Computed values

With r²SCAN, we obtain for ZrPd14Bi (space group P4/mmm) a cell parameter a of 5.667 Å and a unit-cell parameter c of 7.850 Å.
With r²SCAN, we obtain for Ga_Al in Ta2Co2Al (space group P4/mbm) (1 in every 6 substituted) a cell parameter a of 6.815 Å, a unit-cell parameter c of 3.064 Å, an average distance from the dopant site to its 14 nearest neighbors of 2.896 Å and a relative variation of the volume per atom of -0.078 %.
Calculations on CoZn8 (space group P-62m) with r²SCAN yield a cell parameter a of 7.325 Å, a unit-cell parameter c of 2.645 Å, a density of 7.862 g/cm3, a mean distance to the closest neighbouring atom of 2.572 Å and a mean nearest-neighbour (NN) distance of zinc for a coordination number of 11 of 2.684 Å.
Calculations on As_Ge in MnGaGe (space group P4/nmm) (1 in every 8 substituted) with r²SCAN yield a cell parameter a of 4.038 Å, a unit-cell parameter c of 5.893 Å, an average distance from the dopant site to its 9 nearest neighbors of 2.731 Å and a relative variation of the volume per atom of 0.045 %.
Experimentally, AgC4N3 (Ima2) has a = 8.008, b = 10.072, c = 6.228 Å (single crystal, 250 K, single-crystal X-ray diffraction, on the paper's own axes). With r2SCAN+D3(BJ), we obtain for AgC4N3 (space group Ima2) a cell parameter a of 7.853 Å, a b-axis length of 9.578 Å and a unit-cell parameter c of 6.375 Å.
Calculations on TiPt4Pd3Si8 (space group Pm) with r²SCAN yield a cell parameter a of 5.583 Å, a b-axis length of 3.511 Å and a unit-cell parameter c of 12.33 Å.
Calculations on La_Zr in Zr2Si (space group I4/mcm) (1 in every 16 substituted) with r²SCAN yield a cell parameter a of 6.675 Å, a unit-cell parameter c of 5.354 Å, an average distance from the dopant site to its 15 nearest neighbors of 3.292 Å and a relative variation of the volume per atom of 2.439 %.
Calculations on Ag_Ni in L10 NiPt (6.25% Ag substitution) with r²SCAN yield a cell parameter a of 2.717 Å, a unit-cell parameter c of 3.608 Å, an average distance from the dopant site to its 12 nearest neighbors of 2.722 Å and a relative variation of the volume per atom of 1.563 %.
Experiment gives CsHS (I4/m) a = 8.202, c = 9.024 Å (powder diffraction). Calculations on CsHS (space group I4/m) with r²SCAN yield a cell parameter a of 8.298 Å and a unit-cell parameter c of 9.173 Å.
Calculations on ScCoTiSi2 (space group C2/m) with r²SCAN yield a cell parameter a of 9.522 Å, a b-axis length of 3.885 Å and a unit-cell parameter c of 9.178 Å.
With HSE06, we obtain for RbNaMgO2 (space group C2/c) a cell parameter a of 6.782 Å, a b-axis length of 10.10 Å, a unit-cell parameter c of 5.512 Å, a density of 3.437 g/cm3, a mean distance to the closest neighbouring atom of 2.242 Å and a lattice parameter β (conventional cell) of 122.6 deg.
Calculations on Al_Ge (site 3 of 6) in SnGe5 (space group P-4m2) (1 in every 20 substituted) with r²SCAN yield a cell parameter a of 4.118 Å, a unit-cell parameter c of 17.57 Å, an average distance from the dopant site to its 4 nearest neighbors of 2.484 Å and a relative variation of the volume per atom of 0.254 %.